When ZrAu2PtO5 in No. 99 is calculated with r2SCAN meta-GGA, the total magnetic moment per atom is 0.00 μ_B/atom.
We ran r2SCAN meta-GGA on ZrBaO2 in No. 99 and found that its average volume per atom is 20.0 Å³/atom.
We ran r2SCAN meta-GGA on V2TaC2 in No. 70 and found that its average volume per atom is 11.2 Å³/atom.
We ran r2SCAN+U+rVV10 on GaCoBiO6 in No. 163 and found that its maximum local moment m_max is 0.92 μ_B, its saturation magnetisation μ_0M_s is 0.00 T and its energy advantage of parallel spin alignment over the best alternative arrangement is -5 meV per magnetic atom.
When AgCrZr2 in No. 139 is calculated with r2SCAN meta-GGA, the total magnetic moment per atom is 0.00 μ_B/atom.
We ran r2SCAN meta-GGA on WNbSrO6 in No. 19 and found that its formation enthalpy is -2.84 eV atom⁻¹.
We ran r2SCAN+U+rVV10 on MnRuO7S in No. 147 and found that its calculated density is 4.60 g/cc, its energy relative to the most stable decomposition products is 100 meV atom⁻¹ and its density of states at the Fermi level is 0.05 per eV per atom.
When Al2Mn5W in No. 123 is calculated with r2SCAN meta-GGA, the μ_0M (r2SCAN) is 0.00 T.
We ran r2SCAN meta-GGA on In7Ge3 in No. 12 and found that its formation enthalpy is 0.02 eV atom⁻¹.
We ran r2SCAN meta-GGA on RuPtCu2O5 in No. 1 and found that its calculated electronic band gap is 0.00 eV.
We ran r2SCAN meta-GGA on a (001)-oriented surface of FePTe in No. 14 (no spin) and found that its surface energy σ is 1.12 J m-2.
We ran HSE06 hybrid DFT on PbGeTe2 in No. 160 and found that its calculated electronic band gap is 1.06 eV.
We ran r2SCAN meta-GGA on Mo2ZrN4 in No. 36 and found that its average volume per atom is 11.3 Å³/atom.
When TaTiAlN4 in No. 12 is calculated with r2SCAN meta-GGA, the formation enthalpy is -1.37 eV atom⁻¹.
When Au3W2P5 in No. 31 is calculated with r2SCAN+rVV10, the total magnetic moment per atom is 0.00 μ_B/atom.
When Zn2ScGe3 in No. 166 is calculated with r2SCAN meta-GGA, the average volume per atom is 19.8 Å³/atom.
When TiW2Ni in P4/nmm is calculated with r2SCAN meta-GGA, the calculated density is 13.51 g/cc, the energy relative to the most stable decomposition products is 40 meV atom⁻¹, the cohesive energy E_c is 6.50 eV atom⁻¹ and the density of states at the Fermi level is 0.45 per eV per atom.
We ran r2SCAN meta-GGA on Ru2CrMg3 in No. 119 and found that its total magnetic moment per atom is 0.00 μ_B/atom.
When Ca2Si in No. 225 is calculated with HSEsol, the formation enthalpy is -0.49 eV atom⁻¹. In experiments on Ca2Si (Pnma), the formation enthalpy is -168 kJ/mol, or -0.5804 eV/atom (powder, 298 K, Knudsen effusion mass spectrometry and microbalance).
When AgTaSb2Te6 in P-3 is calculated with r2SCAN+rVV10, the formation enthalpy is -0.16 eV atom⁻¹.
We ran r2SCAN meta-GGA on Li2Sc3Cr3O6(CO3)4 in P-1 and found that its B_0 is 76 GPa.
We ran HSE06 hybrid DFT on VTiO3 in No. 161 and found that its mean altermagnetic spin-splitting energy calculated with the HSE06 hybrid functional is 0.027 eV.
When ZrCoPd2 in P4/mmm is calculated with r2SCAN meta-GGA (remark: the magnetic order is undecided), the maximum local moment m_max is 1.73 μ_B, the saturation magnetisation μ_0M_s is 0.16 T, the magnitude of the spin polarization at the Fermi level is 76 % and the energy advantage of parallel spin alignment over the best alternative arrangement is 0.0 meV per magnetic atom.
We ran r2SCAN meta-GGA on SrN2 in No. 139 and found that its average volume per atom is 15.4 Å³/atom.
We ran r2SCAN+rVV10 on Bi2Ba2OSe4 in No. 11 and found that its total magnetic moment per atom is 0.00 μ_B/atom.
When a (011)-oriented surface of GaCr3C in No. 63 is calculated with r2SCAN meta-GGA, the WF is 4.36 eV.
When VTe2 in P-3m1 is calculated with r2SCAN+D4 (remark: the magnetic order is undecided), the total magnetic moment per atom is 0.44 μ_B/atom.
When Ag4Se2O3 in No. 198 (no spin) is calculated with HSE06 hybrid DFT, the calculated direct band gap is 1.31 eV and the calculated density is 6.40 g/cc.
When Be3(BO3)(CO3)(OH) in No. 4 is calculated with HSE06 hybrid DFT, the total magnetic moment per atom is 0.00 μ_B/atom.
When MoNb7Ti2Te16 in No. 187 is calculated with r2SCAN meta-GGA, the formation enthalpy is -0.58 eV atom⁻¹.
We ran r2SCAN+rVV10 on LiO3 in No. 44 and found that its formation enthalpy is -0.71 eV atom⁻¹.
When VOSe in No. 14 is calculated with r2SCAN+rVV10, the average volume per atom is 16.2 Å³/atom.